Simulation summary

Rb₂Li₃GaS₄ [Ibam] by HSE06 => theoretical Eg^dir 4.40 eV, theoretical fundamental gap including spin–orbit effects 4.25 eV
NaSbS₂ [C2/m] by HSE06 => theoretical Eg^dir 0.87 eV, theoretical fundamental gap including spin–orbit effects 0.85 eV, theoretical smallest same-k valence-to-conduction gap with SOC 0.85 eV; vs observed: NaSbS2 (alloy, Fm-3m): smallest direct gap 2.0 eV (film, optical absorption); NaSbS2 (monoclinic, C2/c): band gap 1.73 eV (powder, 300 K, UV-Vis diffuse reflectance)
C₇H₇N₃ [Pca2₁] by r²SCAN+rVV10 => theoretical Eg^dir 2.57 eV
In2SnSe5 [P1] by r²SCAN+rVV10 => theoretical Eg^dir 1.25 eV, theoretical fundamental gap including spin–orbit effects 1.20 eV
AgSe₃I [Pmna] by HSE06 => theoretical Eg^dir 2.22 eV, theoretical fundamental gap including spin–orbit effects 2.14 eV, theoretical smallest same-k valence-to-conduction gap with SOC 2.16 eV
Pb₂TbUS₆ [R3] by HSE06 (remark: 4f levels left out) => theoretical Eg^dir 2.36 eV
LiAg₂GaF₆ [P2₁/c] by HSE06 => theoretical Eg^dir 4.18 eV, theoretical fundamental gap including spin–orbit effects 4.02 eV, theoretical smallest same-k valence-to-conduction gap with SOC 4.02 eV
CsRbSiO₂S [C2/m] by HSE06 => theoretical Eg^dir 4.82 eV, theoretical fundamental gap including spin–orbit effects 4.79 eV
MgP₂ [Pna2₁] by HSE06 => theoretical Eg^dir 2.31 eV, theoretical fundamental gap including spin–orbit effects 2.04 eV
LiCuUS₄ [Imm2] by HSE06 => theoretical Eg^dir 1.47 eV
Pb₅(PO₄)₃I [P6₃/m] by HSE06 => theoretical Eg^dir 3.17 eV, theoretical fundamental gap including spin–orbit effects 2.65 eV, theoretical smallest same-k valence-to-conduction gap with SOC 2.65 eV
LiYAuGa [F4̄3m] by HSE06 => theoretical Eg^dir 1.41 eV, theoretical fundamental gap including spin–orbit effects 0.46 eV, theoretical smallest same-k valence-to-conduction gap with SOC 1.36 eV